Calculated properties

When Zn2STe (space group P3m1) (-0.75% biaxial strain in the (11-20) plane) is calculated with DFT-LDA, the V/N is 23 A^3/atom.
We ran GGA-PBE on tetragonal TiSi2N4 (space group I-42d) and found that its V/N is 11 A^3/atom.
When 4H-ZnS (space group P63mc) (P63mc starting geometry) is calculated with GGA-PBE, the V/N is 21 A^3/atom. Experiment gives ZnS (P63mc) a volume of 19.81 Å³/atom (4-layer polytype, diffraction).
We ran GGA-PBEsol on hexagonal Sc2YAlO6 (space group P-6m2) and found that its V/N is 12 A^3/atom.
We ran PET-OMat-S (machine-learned potential) on In4Al2P3Sb3 (space group Cm) (+2.4% uniaxial strain along [100]) and found that its V/N is 29 A^3/atom.
We ran PET-MAD-S 1.6 (machine-learned potential) on chalcopyrite MgSiP2 (space group I-42d) and found that its V/N is 21 A^3/atom. Measurements on MgSiP2 (I-42d) find a volume of 20.65 Å³/atom (diffraction).
When W3MoS4Se4 (space group Cm) is calculated with SevenNet-l3i5+D3(BJ) (machine-learned potential), the V/N is 18 A^3/atom.
We ran MACE-MPA-0 (machine-learned potential) on BeMg2S2Se (space group P3m1) and found that its V/N is 22 A^3/atom.
We ran DFT-LDA on trigonal SnSi5 (space group P3m1) (+2.4% (0001) biaxial strain) and found that its V/N is 23 A^3/atom.
When cubic BaCl2 (space group Fm-3m) is calculated with DFT-LDA, the V/N is 31 A^3/atom. In the lab, it shows a volume of 32.95 Å³/atom (diffraction).
We ran PET-MAD-S 1.6 (machine-learned potential) on orthorhombic HfNiSi4 (space group Amm2) (pressurized to 4 GPa) and found that its V/N is 14 A^3/atom.
When Pd (space group Fm-3m) is calculated with MEAM (force field), the V/N is 15 A^3/atom. When it is measured, the volume is 14.75 Å³/atom (diffraction).
When rhombohedral Sn2CGe (space group R3m) is calculated with GGA-PBEsol, the V/N is 20 A^3/atom.
When rhombohedral PtPd4 (space group R-3m) (+1% [0001] uniaxial strain) is calculated with GGA-PBEsol, the V/N is 15 A^3/atom.
When tetragonal NaBiS2 (space group I41/amd) (+1.2% [100] uniaxial strain) is calculated with MACE-MPA-0 (machine-learned potential), the V/N is 24 A^3/atom.
We ran r²SCAN on Y2InGaS6 (space group P-6m2) (at 4.5 GPa) and found that its V/N is 23 A^3/atom.
We ran MACE-MPA-0 (machine-learned potential) on 2H-CuGaO2 and found that its V/N is 11 A^3/atom. Measurements on CuGaO2 (R-3m) find a volume of 11.32 Å³/atom (diffraction).
We ran rigid-ion Morse (force field) on orthorhombic MgZnSiO4 (space group Imma) (-1.2% [001] uniaxial strain) and found that its V/N is 9 A^3/atom.
When trigonal CdZn2S3 (space group P3m1) (-3.6% [1-100] uniaxial strain) is calculated with r²SCAN, the V/N is 21 A^3/atom.
We ran SevenNet-0 (machine-learned potential) on frohbergite (FeTe2) and found that its V/N is 21 A^3/atom. Experimentally, it has a volume of 21.44 Å³/atom (diffraction).
We ran GGA-PBEsol on cubic K2CuGaCl6 (space group Fm-3m) (pressurized to 3 GPa) and found that its V/N is 21 A^3/atom.
We ran GGA-PBEsol on monoclinic WMo3N4 (space group C2/m) (-1.2% (100) biaxial strain) and found that its V/N is 10 A^3/atom.
When tetragonal CaCo2Ge2 (space group I4/mmm) is calculated with SevenNet-0 (machine-learned potential), the V/N is 16 A^3/atom.
When orthorhombic V3NbC4 (space group Cmmm) is calculated with PET-OMat-S (machine-learned potential), the V/N is 10 A^3/atom.